Computed values

- Zr2PtCo3Si2Ge2 in Pm, 2 + 2 superlattice: MACE-MPA-0 (machine-learned potential) modulus of rigidity (Hill average) 57.62 GPa, isotropic Young's modulus in the Voigt–Reuss–Hill (VRH) scheme 156.0 GPa, Poisson's ratio (Voigt–Reuss–Hill average) 0.354, speed of sound (longitudinal, polycrystalline) 5.481 km s⁻¹, transverse wave speed c_T in a polycrystalline solid 2.608 km s⁻¹, Debye temperature derived from elastic moduli 355.6 K
- LaScAl4 in Pmma, 2 + 2 superlattice: SevenNet-0 (machine-learned potential) heat of formation -0.49 eV atom⁻¹
- AlSb in P63/mmc: r²SCAN+D3(BJ) (remark: doubtful: it includes the strain energy of another functional's geometry) heat of formation 0.01 eV atom⁻¹ [measured: AlSb (F-43m): formation enthalpy = -50.4 kJ/mol (298 K, tabulated standard enthalpy)]
- Ta5Ru in C2/m: r2SCAN Ta–neighbour distance averaged over the 8 closest atoms 2.824 Å
- ZrPdPtGe2 in I-4m2: BEEF-vdW DOS within ~0.4 eV of E_F 0.590 states/eV per atom
- YCu3AsP in P-3m1, 2 + 2 superlattice: LDA DOS within ~0.4 eV of E_F 0.125 states/eV per atom
- cubic antiperovskite Ca3SnO: PBEsol (remark: doubtful) calculated band gap 0.00 eV
- SmScAs2 in R-3m: r2SCAN mean atomic volume 23.8 Å³/atom
- Fe3Ge in Pm-3n: PBEsol mean atomic volume 11.7 Å³/atom [measured: Fe3Ge (P63/mmc): volume = 12.21 Å³/atom (diffraction)]
- Zr4Ni in I4/m: LDA (remark: doubtful: it includes the strain energy of another functional's geometry) heat of formation -0.08 eV atom⁻¹
- LaAg2AlPb in I4mm, 1 + 1 superlattice: MS-PBEl (remark: doubtful: it includes the strain energy of another functional's geometry) heat of formation -0.40 eV atom⁻¹
- Hf2Ga in I4/mcm: r2SCAN DOS within ~0.4 eV of E_F 0.907 states/eV per atom
- Be4IrAl in F-43m: PET-OMat-S (machine-learned potential) modulus of rigidity (Hill average) 162.3 GPa, isotropic Young's modulus in the Voigt–Reuss–Hill (VRH) scheme 379.3 GPa, elastic tensor component C11 423.0 GPa, elastic tensor component C12 74.42 GPa, elastic tensor component C44 154.8 GPa, highest phonon frequency at q = 0 for the cell used in the calculation 787.4 cm-1
- CuAgAl2O4 in R-3m, 1 + 1 superlattice: optB86b-vdW effective mass of electrons 0.74 m_e
- Hf2Zr2CuZnGa2 in R3m, 4 + 4 superlattice: SevenNet-0 (machine-learned potential) modulus of rigidity (Hill average) 9.59 GPa, isotropic Young's modulus in the Voigt–Reuss–Hill (VRH) scheme 28.00 GPa, Poisson's ratio (Voigt–Reuss–Hill average) 0.460, speed of sound (longitudinal, polycrystalline) 3.723 km s⁻¹, transverse wave speed c_T in a polycrystalline solid 1.019 km s⁻¹, Debye temperature derived from elastic moduli 131.7 K
- InGaV2O8 in P2, 1 + 1 superlattice: BEEF-vdW hole effective mass (harmonic mean over directions) 1.251 m_e
- Mg4S2SeTe in P-4m2: r2SCAN effective mass of electrons 0.28 m_e
- LaAg2In2 in I4/mmm: TM mean atomic volume 24.1 Å³/atom
- HfCu3 in Pm-3m: PBEsol (remark: doubtful) DOS within ~0.4 eV of E_F 0.974 states/eV per atom
- rutile TiO2 in P42/mnm: HSE06 unit-cell parameter a 4.581 Å, lattice parameter c 2.944 Å, crystallographic density D_x 4.293 g/cm³, mean nearest-neighbor separation 1.939 Å, Ti–neighbour distance averaged over the 6 closest atoms 1.952 Å [measured: a = 4.58, c = 2.95 Å (rutile), density = 4.17 g/cm³ (rutile, given as specific gravity)]
- Hf2Zr2RuRh3 in Amm2, 1 + 1 superlattice: LDA DOS within ~0.4 eV of E_F 0.491 states/eV per atom
- IrSn2 in Fm-3m: PBEsol mean atomic volume 21.3 Å³/atom [measured: volume = 21.22 Å³/atom (diffraction)]
- LaVN2 in P4/mmm: PET-OMat-S (machine-learned potential) modulus of rigidity (Hill average) 107.6 GPa, isotropic Young's modulus in the Voigt–Reuss–Hill (VRH) scheme 267.3 GPa, elastic tensor component C11 398.3 GPa, elastic tensor component C12 138.2 GPa, elastic tensor component C13 90.66 GPa, elastic tensor component C33 212.4 GPa
- Mo4Rh2CoNi in P21/m, 2 + 2 superlattice: PBEsol (remark: doubtful: the average over energy may be far from the value at the Fermi level itself, and can even change the other way) DOS within ~0.4 eV of E_F 0.800 states/eV per atom
- wurtzite CdSe in P63mc: Stillinger-Weber (force field) elastic tensor component C44 28.93 GPa, Poisson's ratio (Voigt–Reuss–Hill average) 0.255, speed of sound (longitudinal, polycrystalline) 4.073 km s⁻¹, transverse wave speed c_T in a polycrystalline solid 2.335 km s⁻¹, Debye temperature derived from elastic moduli 255.3 K [measured: C44 = 13.17 GPa (hexagonal, single crystal, constant electric field), Poisson's ratio = 0.38 (polycrystal, 295 K, from pulse-echo speeds of sound), longitudinal speed of sound = 3.57 km/s (single crystal, low temperature, resonant Brillouin scattering), transverse speed of sound = 1540 m/s (hexagonal, class 6mm, piezoelectrically stiffened shear mode v4D), Debye temperature = 180 K]
- Y3PSbAs in Pmmn, 2 + 2 superlattice: HSE06 heat of formation -1.65 eV atom⁻¹
- NbMo2Al in P4/mmm: PBEsol heat of formation -0.06 eV atom⁻¹
- MoP in P-6m2: OFR2 DOS within ~0.4 eV of E_F 0.411 states/eV per atom
- HfAuIn in F-43m: HSE12 calculated band gap 0.73 eV
- MoCoNi3 in Cm: PBEsol Ni–neighbour distance averaged over the 14 closest atoms 2.654 Å
- USTe in P4/nmm: HSE06 highest spin moment of any atom 2.050 μ_B
- Au4TiCu in Amm2, 1 + 1 superlattice: r2SCAN calculated band gap 0.00 eV